We ran r2SCAN meta-GGA on LiCu2N2 (space group I4/mmm) and found that its density of states within about 0.2 eV of the Fermi level is 0.211 states/eV per atom.
We ran r2SCAN+SOC on W2AgRh intermetallic (space group Pmm2) and found that its density of states within about 0.2 eV of the Fermi level is 0.637 states/eV per atom and its mean Fermi velocity is 4.189 10⁵ m/s.
When CoGaSn intermetallic (space group F-43m) is calculated with DFT-LDA, the density of states within about 0.2 eV of the Fermi level is 0.648 states/eV per atom and the mean Fermi velocity is 6.108 10⁵ m/s.
We ran DFT (PBEsol) on Si4C3Ge (space group P-43m) (-1.5% (001) biaxial strain) (remark: doubtful: the k-mesh, or the interpolation on it, may be too coarse) and found that its density of states within about 0.2 eV of the Fermi level is 0.136 states/eV per atom.
When AlB2-type VB2 (space group P6/mmm) (+1.5% uniaxial strain along [0001]) is calculated with HSE06 hybrid DFT, the density of states within about 0.2 eV of the Fermi level is 0.306 states/eV per atom, the mean Fermi velocity is 6.123 10⁵ m/s, the energy relative to the unstrained cell is 2.870 meV/atom and the uniaxial stress, positive in tension is 7.894 GPa.
When the vanadium phosphide VP2 (space group C2/m) ([001] axis strained uniaxially by -1.6%) is calculated with DFT (PBEsol), the density of states within about 0.2 eV of the Fermi level is 0.147 states/eV per atom, the energy relative to the unstrained cell is 3.532 meV/atom and the uniaxial stress, positive in tension is -5.446 GPa.
When ZrTa3Zn2 intermetallic (space group Fmm2) is calculated with HISS, the density of states within about 0.2 eV of the Fermi level is 0.585 states/eV per atom.
When ZrNb3C2N2 (space group P4/mmm) (fixed TiNb3C2N2 cell) is calculated with DFT (PBEsol), the density of states within about 0.2 eV of the Fermi level is 0.346 states/eV per atom.
We ran BEEF-vdW on ordered Ti0.8Zr0.2 (space group I4/m) and found that its density of states within about 0.2 eV of the Fermi level is 1.548 states/eV per atom.
We ran PBEsol+SOC on the copper molybdenum bromide Cu2MoBr6 (space group R-3) (+2.4% (0001) biaxial strain) and found that its density of states within about 0.2 eV of the Fermi level is 0.521 states/eV per atom, its largest spin moment on one atom is 1.801 μB and its largest orbital moment on one atom, in size is 0.063 μB.
When the magnesium yttrium copper silicide Mg3Y3CuSi2 (space group P-62m) is calculated with rSCAN, the density of states within about 0.2 eV of the Fermi level is 0.256 states/eV per atom.
When AlLaSn (space group P63/mmc) is calculated with PBEsol+SOC (remark: doubtful), the density of states within about 0.2 eV of the Fermi level is 0.264 states/eV per atom.
We ran DFT (PBEsol) on Tl2CdSnTe3Se (space group Cm) and found that its density of states within about 0.2 eV of the Fermi level is 0.386 states/eV per atom.
We ran r2SCAN meta-GGA on W2CuPd3 intermetallic (space group Pmm2) and found that its density of states within about 0.2 eV of the Fermi level is 0.530 states/eV per atom.
When the cobalt nickel germanide CoNiGe4 (space group R-3m) (at p = 2.5 GPa) is calculated with DFT-LDA, the density of states within about 0.2 eV of the Fermi level is 0.301 states/eV per atom.
When ScTaAl4 intermetallic (space group F-43m) is calculated with MS1, the density of states within about 0.2 eV of the Fermi level is 0.253 states/eV per atom.
When the indium iodide InI (space group Cmme) is calculated with rVV10, the density of states within about 0.2 eV of the Fermi level is 0.730 states/eV per atom and the mean Fermi velocity is 3.463 10⁵ m/s.
When the cerium copper silicide CeCuSi (space group P63/mmc) is calculated with LDA+U+SOC, the density of states within about 0.2 eV of the Fermi level is 2.768 states/eV per atom, the largest spin moment on one atom is 0.472 μB and the largest orbital moment on one atom, in size is 0.322 μB. Experiment gives it an ordered moment of 1.25 μB (polycrystal, for Ce, 2.5 K, neutron powder diffraction).
We ran r2SCAN meta-GGA on anti-ThCr2Si2-type La2BiO2 (shear strain of +3.38% between the [001] and [100] directions) and found that its density of states within about 0.2 eV of the Fermi level is 0.154 states/eV per atom, its energy relative to the unstrained cell is 1.953 meV/atom and its shear stress is 0.782 GPa.
When TiTaWAl (space group P4mm) is calculated with HSE06 hybrid DFT, the density of states within about 0.2 eV of the Fermi level is 0.394 states/eV per atom and the mean Fermi velocity is 3.544 10⁵ m/s.
We ran rev-vdW-DF2 on BaInGa3 intermetallic (space group I-4m2) ((001) in-plane biaxial strain of +3%, no out-of-plane cell relaxation) and found that its density of states within about 0.2 eV of the Fermi level is 0.309 states/eV per atom, its energy relative to the unstrained cell is 12.04 meV/atom and its mean in-plane stress, positive in tension is 2.485 GPa.
We ran AM05 on CrB-type ZrSi and found that its density of states within about 0.2 eV of the Fermi level is 0.275 states/eV per atom.
We ran PBEsol+U on MgAg5 (space group F-43m) and found that its density of states within about 0.2 eV of the Fermi level is 0.359 states/eV per atom.
We ran DFT (PBEsol) on Ni2AuGa intermetallic (space group P4/mmm) (remark: doubtful: the average over energy may be far from the value at the Fermi level itself, and can even change the other way) and found that its density of states within about 0.2 eV of the Fermi level is 0.498 states/eV per atom and its mean Fermi velocity is 2.068 10⁵ m/s.
When SrCa2Au intermetallic (space group P4mm) is calculated with DFT (PBEsol), the density of states within about 0.2 eV of the Fermi level is 0.881 states/eV per atom, the mean Fermi velocity is 3.623 10⁵ m/s, the shear modulus (Hill average) is 13.85 GPa, the Young's modulus (Hill average) is 35.27 GPa, the elastic constant C11 is 55.29 GPa and the elastic constant C12 is 10.96 GPa.
We ran HSE06 hybrid DFT on Cu2Al3 intermetallic (space group P-3m1) and found that its density of states within about 0.2 eV of the Fermi level is 0.193 states/eV per atom.
When NbRh2Hg (space group I4/mmm) (-2% biaxial strain in the (001) plane) is calculated with HSE06 hybrid DFT, the density of states within about 0.2 eV of the Fermi level is 0.335 states/eV per atom, the mean Fermi velocity is 7.247 10⁵ m/s, the energy relative to the unstrained cell is 9.629 meV/atom and the mean in-plane stress, positive in tension is -5.205 GPa.
When IrPd3Al4 intermetallic (space group P4/mmm) is calculated with r2SCAN+SOC, the density of states within about 0.2 eV of the Fermi level is 0.265 states/eV per atom.
We ran HSE06 hybrid DFT on Zr2TiNb6 (space group Fmmm) and found that its density of states within about 0.2 eV of the Fermi level is 1.159 states/eV per atom.
When WPt2 intermetallic (space group Immm) ([100] axis strained uniaxially by -2.25%) is calculated with r2SCAN+SOC, the density of states within about 0.2 eV of the Fermi level is 0.520 states/eV per atom, the mean Fermi velocity is 5.729 10⁵ m/s and the uniaxial stress, positive in tension is -10.38 GPa.
We ran r2SCAN meta-GGA on Pt2B3 (space group P63/mmc) and found that its density of states within about 0.2 eV of the Fermi level is 0.268 states/eV per atom.
We ran DFT-LDA on IrRh2Ga3 intermetallic (space group P4/mmm) and found that its density of states within about 0.2 eV of the Fermi level is 0.370 states/eV per atom.